DFT results

| Formula | Symmetry | System | experiment | Theory | Remark | Result |
|---|---|---|---|---|---|---|
| chalcopyrite ZnGeP2 | I-42d | - | band gap 2.0 eV (single crystal, absorption edge and electroreflectance) | PBEsol | - | calculated widest gap near the Fermi level 1.035 eV; calculated gap between filled and empty levels 1.035 eV |
| TiMo2Si6(001) surface | C222 | 12.9 Å thick film | - | PBEsol | - | calculated band gap 0.00 eV |
| L10 iron palladium(110) surface | - | 9.6 Å thick film | - | AM05 | - | magnetic moment 1.72 μB per atom |
| PtCuTeS | I-4m2 | - | - | PBE | - | density of states within about 0.4 eV of the Fermi level 0.535 states/eV per atom |
| AgSbBr4 | P2/m | two-dimensional crystal, 1-layer | - | PBE0@PBE | - | electron affinity 3.98 eV |
| PbSiGe2 | Pmn21 | (100) surface, 4.2 Å film | - | PBE | - | ionization energy 4.34 eV |
| L11 NiCu(11-20) surface | - | 7.4 Å thick film | - | MEAM (force field) | - | surface energy 1.65 J/m² |
| hexagonal diamond tin(0001) surface | P63/mmc | H-passivated thin film, t = 7.6 Å | - | r2SCAN+SOC | - | ionization energy 4.50 eV |
| Ta2VC3(110) surface | I4/mmm | 8.7 Å thick film | - | PBE | doubtful: it includes the strain energy of another functional's geometry | surface energy 1.41 J/m² |
| TaW3Si8 | Fmmm | arsenic-on-silicon substitution (next to 5 Si, 1 Ta and 4 W), substituted fraction x = 1/16 | - | PBE | - | substitution energy 0.88 eV |
| Ga3AlN2P2(010) surface | Cm | 7.0 Å thick film | - | HSE06@PBE | - | calculated band gap 2.62 eV |
| Cd3ZnSe2Te2 | P3m1 | gallium-on-zinc substitution, substituted fraction x = 1/4 | - | PBE | doubtful: the moment doesn't fit the electron count, so bands are partly filled on this k-mesh | net spin moment of the cell 0.667 μB; largest spin moment on one atom 0.122 μB |
| α-iron(001) surface | - | 9.9 Å thick film | Fe (δ, Im-3m): mean surface energy 2.08 J/m² (solid at melting point) | LDA | doubtful: it includes the strain energy of another functional's geometry | surface energy 3.56 J/m² |
| CrNbS4 | Cm | two-dimensional crystal, 1-layer | - | PBE | - | work function 6.00 eV |
| chalcopyrite magnesium silicon arsenide(110) surface | I-42d | 10.5 Å thick film | bulk MgSiAs2 (I-42d): band gap 1.83 eV | HSEsol | - | calculated smallest direct gap 1.596 eV |
| YLu3O3S3 | Pm | - | - | PBEsol | doubtful | hole mass (harmonic mean over directions) 0.907 m_e |